Simulation summary

According to HSE12s, the magnesium zinc rhodium nitride MgZnRh2N2 in P4/mmm, #123 has a lowest optical phonon at the zone centre (negative if imaginary) of 63.00 cm⁻¹. At the SOGGA level, La3CuGa2 intermetallic in P4/mmm, #123 shows a density of states within about 0.4 eV of the Fermi level of 0.831 states/eV per atom. At the r2SCAN+rVV10 level, Pt3NbSe2Te6 in P3m1, #156 (remark: without LO-TO splitting) shows a highest zone-center phonon of 243 cm-1. According to MACE-MPA-0 (machine-learned potential), Bi2GeO5 in Cmc21, #36 has a volume of 15.2 Å³/atom. Experimentally, it has a volume of 14.46 Å³/atom (diffraction). At the PET-OMat-S (machine-learned potential) level, the rubidium yttrium sulfide RbYS2 in P63/mmc, #194 shows a volume of 27.6 Å³/atom. Experimentally, RbYS2 (R-3m) has a volume of 26.95 Å³/atom (302 K, diffraction). According to DFT-PBEsol, VRuIrPt intermetallic in Pmmm, #47 has a transverse speed of sound in a polycrystal of 3.575 km/s and an elastic Debye temperature of 493.1 K. At the r2SCAN0 level, CsSiS3 in P-1, #2 (-1.5% uniaxial strain along [100]) shows a theoretical band gap of 4.24 eV. According to DFT-HSE06, hexagonal Sc3In in P63/mmc has a volume of 23.4 Å³/atom. As measured, it has a volume of 23.13 Å³/atom (diffraction). At the r2SCAN+D3(BJ) level, CF5NS2 in P-1, #2 (at 3 GPa) shows a lattice constant a of 4.540 Å, a lattice constant b of 6.889 Å, a lattice constant c of 7.288 Å, a density of 2.716 g/cm³, a mean distance to the nearest neighbour of 1.498 Å and a shortest distance from N to its first shell of neighbours of 1.217 Å. Measurements on CF5NS2 (P-1) find a = 4.851, b = 7.407, c = 7.946 Å (single crystal, low-temperature single-crystal X-ray diffraction, on the paper's own axes). According to MS0, the strontium silver gallium germanide SrAg2GaGe in I4mm, #107 has a density of states within about 0.2 eV of the Fermi level of 0.388 states/eV per atom. At the WC level, the tin germanide SnGe in P-3m1, #164 (at 2 GPa) shows a volume of 27.6 Å³/atom. At the MACE-MPA-0 (machine-learned potential) level, the manganese nickel silicide MnNiSi4 in P4/mmm, #123 shows a shear modulus (Hill average) of 78.14 GPa, a Young's modulus (Hill average) of 201.8 GPa, an elastic constant C11 of 222.0 GPa, an elastic constant C12 of 115.7 GPa, an elastic constant C13 of 119.6 GPa and an elastic constant C33 of 314.0 GPa. According to r2SCAN+rVV10, CoTeI in Pmmn (+0.8% uniaxial strain along [100]) has a lowest optical phonon at the zone centre (negative if imaginary) of 53.43 cm⁻¹. According to DFT-PBEsol, ZrRhPdAl intermetallic in F-43m, #216 has a bulk modulus of 180 GPa. At the DFT-HSE06 level, CaNiMnGe2 in I-4m2 shows a density of states within about 0.2 eV of the Fermi level of 0.366 states/eV per atom, a spin polarisation near the Fermi level of 14.37 % and a largest spin moment on one atom of 4.090 μB. At the DFT-HSE06 level, TiMoRuPt intermetallic in Ama2, #40 shows a density of states within about 0.2 eV of the Fermi level of 0.603 states/eV per atom. At the DFT-PBEsol level, LaYPt2 in Amm2 (+0.8% biaxial strain in the (001) plane) shows a lowest optical phonon at the zone centre (negative if imaginary) of 65.78 cm⁻¹. At the DFT-PBEsol level, the lanthanum nickel phosphide LaNi2P2 in I4/mmm, #139 shows a density of states within about 0.2 eV of the Fermi level of 0.369 states/eV per atom, a Drude plasma energy (mean over directions) of 4.050 eV, a Drude plasma energy (in the basal plane) of 3.845 eV, a Drude plasma energy (along c) of 4.431 eV, a resistivity times mean free path, ρλ (mean over directions) of 15.08 10⁻¹⁶ Ω m² and a resistivity times mean free path, ρλ (in the basal plane) of 16.84 10⁻¹⁶ Ω m². At the Stillinger-Weber (force field) level, Cd4HgS4Te in Imm2, #44 (+1% biaxial strain in the (001) plane) shows a volume of 26.8 Å³/atom. According to DFT-r2SCAN, Al in P6/mmm, #191 has a theoretical band gap of 0.00 eV. In experiments on Al (phase not stated), the band gap is 0 eV (a metal, no gap). At the DFT-PBEsol level, Hg3In3As2PSe3 in Cm, #8 (+4.5% biaxial strain in the (010) plane) (remark: without LO-TO splitting) shows a highest zone-center phonon of 294 cm-1. At the DFT-PBEsol level, MnPt5 intermetallic in P2/m, #10 shows a density of states within about 0.4 eV of the Fermi level of 1.002 states/eV per atom, a spin polarisation near the Fermi level of 23.54 %, a highest zone-centre vibration of the computed cell of 225.0 cm⁻¹ and a largest spin moment on one atom of 3.746 μB. At the DFT-PBEsol level, the sodium zirconium oxide NaZrO3 in C2/m, #12 (remark: doubtful) shows a hole mass (harmonic mean over directions) of 5.895 m_e. At the DFT-r2SCAN level, CaBiAsO6 in P312, #149 (-1% biaxial strain in the (11-20) plane) shows a lowest optical phonon at the zone centre (negative if imaginary) of 104.0 cm⁻¹, a mean electronic relative permittivity of 3.963 and a long-wavelength refractive index (mean over directions) of 1.991.